Simulation summary

Q: What does PBEsol give for CoYLa (space group #71) (remark: without LO-TO splitting)?
A: The highest zone-center phonon frequency is 187 cm-1.

Q: What does PBEsol give for ZnNbSc2 (space group #123) (remark: without LO-TO splitting)?
A: The highest zone-center phonon frequency is 230 cm-1.

Q: What does PET-OMat-S (machine-learned potential) give for Hg3Cd5S8 (space group #156) (remark: without LO-TO splitting)?
A: The highest zone-center phonon frequency is 278 cm-1.

Q: What does PBEsol give for Mg3Zn2Se2Te3 (space group R3m) (+2% biaxial strain in the (10-10) plane) (remark: without LO-TO splitting)?
A: The highest zone-center phonon frequency is 307 cm-1.

Q: What does MACE-MPA-0+D3(BJ) (machine-learned potential) give for Sr2GeSiN4 (space group #82) (remark: without LO-TO splitting)?
A: The highest zone-center phonon frequency is 848 cm-1.

Q: What does PBEsol give for NiLaGe (space group #109) (remark: without LO-TO splitting)?
A: The highest zone-center phonon frequency is 248 cm-1.

Task: estimate the PET-MAD-S 1.6 (machine-learned potential) result for Y2CaSbN (space group #123) (remark: without LO-TO splitting).
Answer: highest zone-center phonon frequency 365 cm-1

Q: What does r2SCAN give for CdHg3Se2Te2 (space group #160) (remark: without LO-TO splitting)?
A: The highest zone-center phonon frequency is 166 cm-1.

Task: estimate the CHGNet 0.3.0 (machine-learned potential) result for Hf3CO2 (space group Immm) (remark: without LO-TO splitting).
Answer: highest zone-center phonon frequency 609 cm-1

Q: What does PBEsol give for Al7Co (space group #225) (lattice parameters set to CoPd7 values) (remark: without LO-TO splitting)?
A: The highest zone-center phonon frequency is 424 cm-1.

Task: estimate the HSE06 result for pseudowollastonite-type strontium metasilicate (+1.6% biaxial strain in (100), no Poisson relaxation) (remark: without LO-TO splitting).
Answer: highest zone-center phonon frequency 1137 cm-1

Q: What does r2SCAN give for Pb3Se4 (space group Pbam) (remark: without LO-TO splitting)?
A: The highest zone-center phonon frequency is 162 cm-1.

Q: What does EAM (force field) give for PtPd2 (space group P-3m1) (+1% biaxial strain in the (0001) plane) (remark: without LO-TO splitting)?
A: The highest zone-center phonon frequency is 193 cm-1.

Q: What does vdW-DF3-opt2 give for AuSr2Sb (space group #123) (remark: without LO-TO splitting)?
A: The highest zone-center phonon frequency is 147 cm-1.

Q: What does PET-OMAD-S+D3(BJ) (machine-learned potential) give for Ga6Se5S (space group #156) (uniaxial strain ε = +0.8% along [1-100]) (remark: without LO-TO splitting)?
A: The highest zone-center phonon frequency is 326 cm-1.

When Sb2SeTe2 (R-3m) is measured, the highest zone-centre phonon is 168 cm⁻¹ (rhombohedral tetradymite-type, 300 K, polarised micro-Raman).
Task: estimate the LDA result for tetradymite-type Sb2SeTe2 (space group R-3m) (remark: without LO-TO splitting).
Answer: highest zone-center phonon frequency 182 cm-1

Task: estimate the r2SCAN+rVV10 result for OsTlOCl4 (space group C2/m) (+3% biaxial strain in the (100) plane) (remark: without LO-TO splitting).
Answer: highest zone-center phonon frequency 581 cm-1

Task: estimate the GAM result for Tl2MgSrCl6 (space group #148) (remark: without LO-TO splitting).
Answer: highest zone-center phonon frequency 252 cm-1

Task: estimate the r2SCAN result for ZnCuCoZr (space group #216) (remark: without LO-TO splitting).
Answer: highest zone-center phonon frequency 237 cm-1

Task: estimate the PBEsol result for HfTi3Pd2 (space group P4mm) (remark: without LO-TO splitting).
Answer: highest zone-center phonon frequency 300 cm-1

Measurements on In2O3 (cubic bixbyite, Ia-3) find a highest zone-centre phonon of 636.2 cm⁻¹ (single crystal, 10 K, Raman spectroscopy).
Q: What does PBEsol give for diindium trioxide (In2O3) (space group #12) (remark: without LO-TO splitting)?
A: The highest zone-center phonon frequency is 624 cm-1.

Q: What does SevenNet-l3i5 (machine-learned potential) give for RhCa2N2 (space group #139) (remark: without LO-TO splitting)?
A: The highest zone-center phonon frequency is 692 cm-1.

Task: estimate the rVV10 result for Ge2SeTe (space group #160) (uniaxial strain ε = -1.5% along [1-100]) (remark: without LO-TO splitting).
Answer: highest zone-center phonon frequency 201 cm-1

Task: estimate the GFN1-xTB (tight binding) result for BAl4As5 (space group I-4) (remark: without LO-TO splitting).
Answer: highest zone-center phonon frequency 534 cm-1

Task: estimate the SevenNet-l3i5+D3(BJ) (machine-learned potential) result for wurtzite beryllium monosulfide (+0.75% (11-20) biaxial strain) (remark: without LO-TO splitting).
Answer: highest zone-center phonon frequency 577 cm-1

Task: estimate the r2SCAN result for chalcopyrite lithium indium ditelluride (remark: without LO-TO splitting).
Answer: highest zone-center phonon frequency 316 cm-1

Q: What does PBEsol give for Sc2TiAl (space group Fm-3m) (remark: without LO-TO splitting)?
A: The highest zone-center phonon frequency is 281 cm-1.

Task: estimate the PBEsol result for LuCaSe2 (space group #166) (remark: without LO-TO splitting).
Answer: highest zone-center phonon frequency 215 cm-1

Q: What does Stillinger-Weber (force field) give for HgCd4SSe4 (space group #160) (-0.8% (0001) biaxial strain) (remark: without LO-TO splitting)?
A: The highest zone-center phonon frequency is 361 cm-1.

Q: What does r2SCAN give for BeCd4S5 (space group I-4) (at 0.5 GPa) (remark: without LO-TO splitting)?
A: The highest zone-center phonon frequency is 486 cm-1.

Q: What does PBEsol give for PbSn4Se5 (space group #87) (pressure: 4 GPa) (remark: without LO-TO splitting)?
A: The highest zone-center phonon frequency is 144 cm-1.

Task: estimate the PET-OMat-S (machine-learned potential) result for MgNbCu4 (space group F-43m) (remark: without LO-TO splitting).
Answer: highest zone-center phonon frequency 328 cm-1